When TaWS4 (P-3m1) is calculated with LDA, the N(E) within ~0.4 eV of E_F is 0.319 states/eV per atom.

We ran PBE+D3(BJ) on ReMoW2Se8 (P3m1) (under an applied pressure of 4 GPa) and found that its N(E) within ~0.4 eV of E_F is 0.244 states/eV per atom and its largest on-site spin moment is 0.001 μB.

We ran PBEsol on δ-MoN (P6_3mc) (remark: doubtful: the average over energy may be far from the value at the Fermi level itself, and can even change the other way) and found that its N(E) within ~0.4 eV of E_F is 0.400 states/eV per atom.

We ran PBE on Ru3NbO8 (Cmmm) (under an applied pressure of 6 GPa) and found that its N(E) within ~0.4 eV of E_F is 0.516 states/eV per atom.

We ran LDA on Zn9Co2K (P6/mmm) and found that its N(E) within ~0.4 eV of E_F is 0.532 states/eV per atom.

When TiHf2TaO8 (P2) is calculated with PBE (remark: doubtful: the average over energy may be far from the value at the Fermi level itself, and can even change the other way), the N(E) within ~0.4 eV of E_F is 0.304 states/eV per atom and the spin polarisation of the electronic states near the Fermi level is 75.95 %.

We ran PBEsol on FeBaF4 (Cmc2_1) (remark: doubtful) and found that its N(E) within ~0.4 eV of E_F is 0.540 states/eV per atom and its spin polarisation of the electronic states near the Fermi level is -100 %.

We ran WC on In7Cu2Ag2Au (P2) and found that its N(E) within ~0.4 eV of E_F is 0.360 states/eV per atom.

When In2Pt3 (P6_3/mmc) (uniaxially strained by -1.5% along [0001]) is calculated with PBEsol (remark: doubtful), the N(E) within ~0.4 eV of E_F is 0.202 states/eV per atom.

When NbTa2N3 (P-62c) is calculated with vdW-DF, the N(E) within ~0.4 eV of E_F is 0.111 states/eV per atom.

When Co2Ge (Pnma) ((010) plane strained biaxially by -1%) is calculated with PBE, the N(E) within ~0.4 eV of E_F is 1.001 states/eV per atom, the spin polarisation of the electronic states near the Fermi level is -18.56 % and the largest on-site spin moment is 0.601 μB.

When SbSn2 (P2) is calculated with PBEsol (remark: doubtful), the N(E) within ~0.4 eV of E_F is 0.503 states/eV per atom.

We ran PBE+D3(BJ) on ReMo2WSe8 (Pmm2) ((010) plane strained biaxially by -1%) and found that its N(E) within ~0.4 eV of E_F is 0.218 states/eV per atom, its E(ε) − E(0) is 2.666 meV per atom and its average of the two in-plane principal stresses (tension taken as positive) is -2.033 GPa.

When violarite (Ni2FeS4) ((110) biaxial strain, ε_∥ = -1.5%, ε_⊥ = 0) is calculated with PBEsol, the N(E) within ~0.4 eV of E_F is 0.512 states/eV per atom, the E(ε) − E(0) is 7.022 meV per atom and the average of the two in-plane principal stresses (tension taken as positive) is -5.244 GPa.

We ran PBE on CuCo7Ta4 (C2/m) ((100) plane strained biaxially by +0.5%) and found that its N(E) within ~0.4 eV of E_F is 1.349 states/eV per atom.

When TaSi2C3 (P3m1) is calculated with r2SCAN, the N(E) within ~0.4 eV of E_F is 0.190 states/eV per atom.

When ZrSi (Cmcm) is calculated with PBE, the N(E) within ~0.4 eV of E_F is 0.427 states/eV per atom.

We ran PBE+D3(BJ) on Pt5SSe5Te4 (P3m1) and found that its N(E) within ~0.4 eV of E_F is 0.327 states/eV per atom.

We ran r2SCAN on MoWNb2S8 (Pmm2) ((010) plane strained biaxially by +3%) and found that its N(E) within ~0.4 eV of E_F is 0.365 states/eV per atom.

When MnNiSb (I-4m2) (same cell size and shape as CuMnSb) is calculated with vdW-DF-cx, the N(E) within ~0.4 eV of E_F is 0.581 states/eV per atom and the largest on-site spin moment is 3.788 μB. Measurements on unstrained MnNiSb (F-43m) find an ordered moment of 3.85 μB (for Mn, XMCD sum rules).

When MoTa5N6 (P-6m2) ((0001) plane strained biaxially by -1.2%) is calculated with PBE, the N(E) within ~0.4 eV of E_F is 0.186 states/eV per atom.

We ran r2SCAN on CrSb2 (Fdd2) ((010) plane strained biaxially by +1.5%) and found that its N(E) within ~0.4 eV of E_F is 0.268 states/eV per atom and its largest on-site spin moment is 3.165 μB. As measured, unstrained CrSb2 (phase not stated) has an ordered moment of 1.94 μB (for Cr, 4 K, neutron diffraction).

We ran PBE on MoWGe2Si2 (Cm) ((010) plane strained biaxially by -1%) and found that its N(E) within ~0.4 eV of E_F is 0.192 states/eV per atom, its E(ε) − E(0) is 3.914 meV per atom and its average of the two in-plane principal stresses (tension taken as positive) is -4.386 GPa.

We ran r2SCAN on Cr4ZrMo3N8 (Cm) (-3.6% uniaxial strain along [010]) and found that its N(E) within ~0.4 eV of E_F is 0.512 states/eV per atom.

When Ge7C (C2/m) (+0.75% biaxial strain in the (001) plane) is calculated with LDA, the N(E) within ~0.4 eV of E_F is 0.098 states/eV per atom, the E(ε) − E(0) is 1.353 meV per atom and the average of the two in-plane principal stresses (tension taken as positive) is 1.371 GPa.

We ran PBE+D3(BJ) on AlTlMg10 (C2) (same cell size and shape as Mg10TlIn) and found that its N(E) within ~0.4 eV of E_F is 0.360 states/eV per atom.

We ran r2SCAN on W2NbTaAs8 (Cm) ((100) plane strained biaxially by -3%) and found that its N(E) within ~0.4 eV of E_F is 0.289 states/eV per atom, its E(ε) − E(0) is 30.81 meV per atom and its average of the two in-plane principal stresses (tension taken as positive) is -9.899 GPa.

When ZnRu2La (P6_3/mmc) is calculated with PBEsol, the N(E) within ~0.4 eV of E_F is 1.077 states/eV per atom.

We ran PBEsol on NbW4HfC6 (P3m1) (same cell size and shape as HfTa4NbC6) and found that its N(E) within ~0.4 eV of E_F is 0.446 states/eV per atom.

When Hf2NbN3 (Cmmm) is calculated with r2SCAN (remark: doubtful), the N(E) within ~0.4 eV of E_F is 0.354 states/eV per atom.

When Al6Ti3Hf3C10 (P3m1) (under an applied pressure of 10 GPa) is calculated with r2SCAN, the N(E) within ~0.4 eV of E_F is 0.101 states/eV per atom.

We ran LDA on Ta5Zr2TiSi4 (Cmm2) (uniaxially strained by -1% along [010]) and found that its N(E) within ~0.4 eV of E_F is 0.578 states/eV per atom, its E(ε) − E(0) is 1.371 meV per atom and its uniaxial stress (tension positive) is -3.075 GPa.